DFT results

Calculations on ordered CaS0.5Se0.5 [No. 123] (-1.5% biaxial strain parallel to (001)) with TASK yield a calculated minimum vertical band gap of 3.531 eV.

With DFT (PBEsol), we obtain for SnCu intermetallic [No. 166] (remark: doubtful) an average Fermi velocity of 12.57 10⁵ m/s.

With WC, we obtain for MoPt2-type VPt2 [No. 71] (-1% biaxial strain parallel to (001)) a mean density of states in a window of roughly ±0.2 eV centred on EF of 0.671 states/eV per atom and an average Fermi velocity of 4.723 10⁵ m/s.

With r2SCAN meta-GGA, we obtain for ZrInAl2 intermetallic [No. 119] a mean density of states in a window of roughly ±0.2 eV centred on EF of 0.305 states/eV per atom, an average Fermi velocity of 6.822 10⁵ m/s, an orientationally averaged unscreened plasma frequency of 4.714 eV, a bare in-plane plasma frequency ωp,ab of 4.842 eV, a c-axis Drude plasma frequency of 4.448 eV and a ⟨ρλ⟩ (orientational average) of 17.03 10⁻¹⁶ Ω m².

Calculations on ordered Mg0.4Hg0.2Zn0.4Te [No. 160] with DFT-LDA yield a cell volume per atom of 31.2 Å^3/atom.

With PET-OMAD-S+D3(BJ) (machine-learned potential), we obtain for ordered GaTe0.25Se0.25S0.5 [No. 8] (+2% biaxial strain parallel to (100)) a strain energy Es of 6.349 meV per atom and an average in-plane stress (tensile positive) of 2.102 GPa.

Calculations on CsBaCO3F [No. 187] with r2SCAN meta-GGA yield an E_form of -2.60 eV atom⁻¹.

With r2SCAN meta-GGA, we obtain for La2Zr2O5Te2 [No. 139] (pressurized to 6 GPa) a lowest zone-centre optic mode frequency (negative when imaginary) of 47.92 cm-1.

With rMS-RPBEl, we obtain for NaAlSe2O8 [No. 12] a calculated minimum vertical band gap of 3.652 eV.

With r2SCAN meta-GGA, we obtain for Lu2Ni2Ga intermetallic [No. 71] a mean density of states in a window of roughly ±0.2 eV centred on EF of 0.548 states/eV per atom, a G_Hill of 44.33 GPa, a Hill-averaged Young's modulus of 117.2 GPa, a Poisson's ratio from the Hill-averaged bulk and shear moduli of 0.322, an aggregate compressional wave velocity VP of 4.039 km s⁻¹ and a polycrystalline shear wave velocity of 2.069 km s⁻¹.

With Stillinger-Weber (force field), we obtain for ZnHg2S3 (zinc mercury sulfide) [No. 9] a lowest zone-centre optic mode frequency (negative when imaginary) of 58.09 cm-1.

With DFT (PBEsol), we obtain for Ca6Te2Se3 [No. 12] a Debye characteristic temperature from elastic data of 277.4 K.

With DFT (PBEsol), we obtain for Ba2Ir2AgRhB4 [No. 21] an E_form of -0.25 eV atom⁻¹.

With DFT (PBEsol), we obtain for AgCu5 intermetallic [No. 123] (+1.5% [110] uniaxial strain, lateral dimensions fixed) a lowest zone-centre optic mode frequency (negative when imaginary) of 78.28 cm-1.

With r2SCAN+D3(BJ)-ATM+SOC, we obtain for RhPt5 [P4/mmm] a mean density of states in a window of roughly ±0.4 eV centred on EF of 1.407 states/eV per atom.

Calculations on TiAg [Pmma] (+2.4% biaxial strain in the (010) plane, other dimensions held) with r2SCAN meta-GGA (remark: without LO-TO splitting) yield a top zone-centre optical mode of 194 cm-1.

With rVV10, we obtain for ordered Hf0.6Ti0.4S0.2Se1.8 [No. 156] a mean density of states in a window of roughly ±0.4 eV centred on EF of 0.258 states/eV per atom, a G_Hill of 23.04 GPa, a Hill-averaged Young's modulus of 57.08 GPa, a c11 of 110.9 GPa, a c12 of 24.81 GPa and a c13 of 13.12 GPa.

With LAK, we obtain for Hf3RuIn2 intermetallic [No. 123] a mean density of states in a window of roughly ±0.2 eV centred on EF of 0.672 states/eV per atom.

With HSE06 hybrid DFT, we obtain for AlB2-type CrB2 a cell volume per atom of 7.9 Å^3/atom. Experimentally, CrB2 (P6/mmm) has a volume of 7.82 Å³/atom (diffraction).

With MACE-MPA-0 (machine-learned potential), we obtain for CaGeAs2O8 [No. 12] an E_form of -1.83 eV atom⁻¹.

With AM05, we obtain for Ca2TiO4 (calcium titanium oxide) [No. 55] a directionally averaged hole effective mass (harmonic mean) of 1.238 m0.

Calculations on TiNiGe (titanium nickel germanide) [No. 62] (+0.75% biaxial strain parallel to (001)) with HSE06 hybrid DFT (remark: doubtful: the gap is so narrow that the bands may be crossed or inverted) yield a calculated band gap of 0.13 eV.

Calculations on W2Rh3Zn [P4/mmm] with DFT (PBEsol) yield a cell volume per atom of 14.0 Å^3/atom.

With r2SCAN meta-GGA, we obtain for TlCdFBr2 [P21/m] (remark: doubtful: it includes the strain energy of another functional's geometry) an E_form of -1.50 eV atom⁻¹.

Calculations on Pb2CdS2Se [P3m1] with DFT-LDA yield a directionally averaged hole effective mass (harmonic mean) of 0.317 m0.

With DFT (PBEsol), we obtain for ordered Mg0.5Cd0.5HOCl [No. 156] a directionally averaged hole effective mass (harmonic mean) of 1.169 m0, a G_Hill of 14.85 GPa, a Hill-averaged Young's modulus of 39.86 GPa, a c11 of 96.93 GPa and a c12 of 40.57 GPa.

Calculations on ordered PbS0.5Se0.25Te0.25 [No. 8] with DFT (PBEsol) yield a cell volume per atom of 28.1 Å^3/atom.

Calculations on ordered AlP0.5As0.5 [No. 156] (pressurized to 2 GPa) with WC yield a calculated band gap of 1.60 eV.

With r2SCAN meta-GGA, we obtain for Cs3O4F [No. 139] (fixed Rb3O4F cell) (remark: without LO-TO splitting) a top zone-centre optical mode of 1227 cm-1.

With DFT (PBEsol), we obtain for NaLaLi2Cl6 [R3] a G_Hill of 9.76 GPa, a Hill-averaged Young's modulus of 25.42 GPa, a c11 of 38.93 GPa, a c12 of 20.82 GPa, a c13 of 12.84 GPa and a c33 of 27.59 GPa.

With HISS, we obtain for Fr2CuAgS3O [Cm] a Debye characteristic temperature from elastic data of 99.42 K.

Calculations on NaInSTe [No. 9] with r2SCAN meta-GGA yield a cell volume per atom of 31.8 Å^3/atom.